Simulation summary

MS1 run on NaLiMgTe2 in P3m1 finished: cell volume per atom = 28 A^3/atom
DFT (LDA) run on Sn in Fmmm finished: cell volume per atom = 26 A^3/atom [measured: Sn (I41/amd): volume 27.05 Å³/atom (diffraction)]
PET-OMAD-S (machine-learned potential) run on KNa2BiO4 in I-42m finished: cell volume per atom = 17 A^3/atom
MACE-MPA-0 (machine-learned potential) run on Mg5Gd in P2/m finished: cell volume per atom = 25 A^3/atom
DFT-PBEsol run on epsilon-TiO finished: cell volume per atom = 10 A^3/atom [measured: TiO (Fm-3m): volume 9.89 Å³/atom (diffraction)]
CHGNet 0.3.0 (machine-learned potential) run on HfVSi2O7 in C2 finished: cell volume per atom = 12 A^3/atom
DFT-r2SCAN run on LuYRu2Si2 in P4mm finished: cell volume per atom = 19 A^3/atom
MACE-MPA-0 (machine-learned potential) run on Sr2MgBN3 in P4/mmm finished: cell volume per atom = 16 A^3/atom